| formula | symmetry | method | result | measured |
|---|---|---|---|---|
| La3YFe4O12 | Pm | r²SCAN+U and HSE06 | elastic constant (C44) 103 GPa; elastic constant (C55) 78.0 GPa; elastic constant (C66) 91.3 GPa; elastic constant (C15) 5.4 GPa; elastic constant (C25) -1.0 GPa; elastic constant (C35) 1.1 GPa | - |
| Ba2BiVO6 | Cmc2_1 | r²SCAN | elastic constant (C44) 19.7 GPa; elastic constant (C55) 17.9 GPa; elastic constant (C66) 6.3 GPa | - |
| GaAs3O9 | Cc | r²SCAN | elastic constant (C46) 0.5 GPa | - |
| HoAgSe2 | P2_12_12_1 | r²SCAN | elastic constant (C44) 29.6 GPa; elastic constant (C55) 28.9 GPa; elastic constant (C66) 23.3 GPa | - |
| AgInGeTe4 | I-4 | r²SCAN+rVV10 and r²SCAN | elastic constant (C11) 47.2 GPa; elastic constant (C12) 26.5 GPa; elastic constant (C13) 25.3 GPa; elastic constant (C33) 45.0 GPa; elastic constant (C44) 22.0 GPa; elastic constant (C66) 26.7 GPa | - |
| SrAl4O7 | Pmn21 | r²SCAN | elastic constant (C44) 27.4 GPa; elastic constant (C55) 36.4 GPa; elastic constant (C66) 24.2 GPa | - |
| LiSrB3S6 | Cc | r²SCAN | elastic constant (C44) 8.7 GPa; elastic constant (C55) 7.7 GPa; elastic constant (C66) 15.9 GPa; elastic constant (C15) 8.1 GPa; elastic constant (C25) 0.6 GPa; elastic constant (C35) -0.7 GPa | - |
| chalcopyrite AgGaSe2 | - | r²SCAN+rVV10 and r²SCAN | elastic constant (C11) 80.0 GPa; elastic constant (C12) 54.9 GPa; elastic constant (C13) 53.9 GPa; elastic constant (C33) 68.4 GPa; elastic constant (C44) 13.9 GPa; elastic constant (C66) 26.4 GPa | C11 80.1 GPa (inelastic neutron scattering), C12 51.6 GPa (inelastic neutron scattering), C13 52.6 GPa (inelastic neutron scattering), C33 70.7 GPa (inelastic neutron scattering), C44 21.2 GPa (inelastic neutron scattering), C66 24.7 GPa (inelastic neutron scattering) |